{"compound": "RbLu₂F₇", "space_group": "No. 176", "method": "r2SCAN meta-GGA", "average volume per atom [Å^3/atom]": 16}
{"compound": "KGdSe₂", "space_group": "No. 166", "method": "r2SCAN meta-GGA", "average volume per atom [Å^3/atom]": 30}
{"compound": "TaOs₃C", "space_group": "No. 221", "method": "r2SCAN meta-GGA", "average volume per atom [Å^3/atom]": 13}
{"compound": "Ca2YCu3Ge3", "space_group": "P-62m", "method": "DFT (PBE)", "average volume per atom [Å^3/atom]": 20}
{"compound": "Cs₂AuSn", "space_group": "No. 115", "method": "r2SCAN meta-GGA", "average volume per atom [Å^3/atom]": 45}
{"compound": "Ta₂NiRu", "space_group": "No. 225", "method": "r2SCAN meta-GGA", "average volume per atom [Å^3/atom]": 15}
{"compound": "C₃H₆S₃", "space_group": "No. 31", "method": "r2SCAN+D4", "average volume per atom [Å^3/atom]": 11}
{"compound": "EuNiCuP2", "space_group": "I-4m2", "method": "r2SCAN meta-GGA", "average volume per atom [Å^3/atom]": 15}
{"compound": "Li₅Co₃Mn₂O₁₀", "space_group": "No. 5", "method": "r2SCAN meta-GGA", "average volume per atom [Å^3/atom]": 8}
{"compound": "Nb₂VOs₃", "space_group": "No. 194", "method": "r2SCAN meta-GGA", "average volume per atom [Å^3/atom]": 16}
{"compound": "NaCaN", "space_group": "No. 216", "method": "r2SCAN meta-GGA", "average volume per atom [Å^3/atom]": 16}
{"compound": "BaGa₂Se₄", "space_group": "No. 97", "method": "DFT (PBE)", "average volume per atom [Å^3/atom]": 30}
{"compound": "Co₆H", "space_group": "No. 12", "method": "r2SCAN meta-GGA", "average volume per atom [Å^3/atom]": 10}
{"compound": "TmMg5In3", "space_group": "Amm2", "method": "r2SCAN meta-GGA", "average volume per atom [Å^3/atom]": 23}
{"compound": "AgBiOSe", "space_group": "P4/nmm", "method": "vdW-DF-cx", "average volume per atom [Å^3/atom]": 19}
{"compound": "YAlO₃ perovskite", "method": "r2SCAN meta-GGA", "average volume per atom [Å^3/atom]": 10, "experiment": "YAlO3 (P63/mmc): volume = 12.34 Å³/atom (diffraction)"}
{"compound": "ordered Hg₀.₅Cd₀.₅O", "space_group": "No. 8", "method": "r2SCAN meta-GGA", "average volume per atom [Å^3/atom]": 16, "experiment": "Hg0.5Cd0.5O (C2/m): volume = 15.04 Å³/atom (diffraction)"}
{"compound": "DyTaO4", "space_group": "P2/c", "method": "r2SCAN meta-GGA", "average volume per atom [Å^3/atom]": 12, "experiment": "volume = 12.36 Å³/atom (diffraction)"}
{"compound": "Ba₃HgCd₅P₆", "space_group": "No. 157", "method": "r2SCAN+rVV10", "average volume per atom [Å^3/atom]": 25}
{"compound": "Sc3Hf2Si3", "space_group": "P63/mcm", "method": "r2SCAN meta-GGA", "average volume per atom [Å^3/atom]": 19}
{"compound": "BiSI", "space_group": "C2/m", "method": "r2SCAN+D4", "average volume per atom [Å^3/atom]": 32, "experiment": "BiSI (Pnma): volume = 29.62 Å³/atom (diffraction)"}
{"compound": "Pd₃H₂", "space_group": "No. 164", "method": "r2SCAN meta-GGA", "average volume per atom [Å^3/atom]": 10}
{"compound": "Ca₂CrF₆", "space_group": "No. 51", "method": "r2SCAN+U", "average volume per atom [Å^3/atom]": 14}
{"compound": "monoclinic Ga₂O₃", "method": "HSE06 hybrid DFT", "average volume per atom [Å^3/atom]": 11, "experiment": "volume = 10.44 Å³/atom (273 K, diffraction)"}
{"compound": "CdMnS₂", "space_group": "No. 33", "method": "r2SCAN meta-GGA", "average volume per atom [Å^3/atom]": 23}
{"compound": "CaCo2Ni3", "space_group": "P6/mmm", "method": "r2SCAN meta-GGA", "average volume per atom [Å^3/atom]": 14}
{"compound": "Ba2Mg2Ti3O10", "space_group": "P4/mmm", "method": "DFT (PBE)", "average volume per atom [Å^3/atom]": 12}
{"compound": "SrSO₄", "space_group": "No. 88", "method": "HSE06 hybrid DFT", "average volume per atom [Å^3/atom]": 13, "experiment": "SrSO4 (Pnma): volume = 12.78 Å³/atom (diffraction)"}
{"compound": "Na7Bi3", "space_group": "I4/m", "method": "DFT (PBE)", "average volume per atom [Å^3/atom]": 29}
{"compound": "BaTa2O6", "space_group": "P4/mmm", "method": "r2SCAN meta-GGA", "average volume per atom [Å^3/atom]": 14}
{"compound": "FeTiO₃", "space_group": "No. 161", "method": "r2SCAN+rVV10", "average volume per atom [Å^3/atom]": 10, "experiment": "FeTiO3 (R-3): volume = 10.53 Å³/atom (diffraction)"}
{"compound": "YFe4B12", "space_group": "Immm", "method": "r2SCAN meta-GGA", "average volume per atom [Å^3/atom]": 11}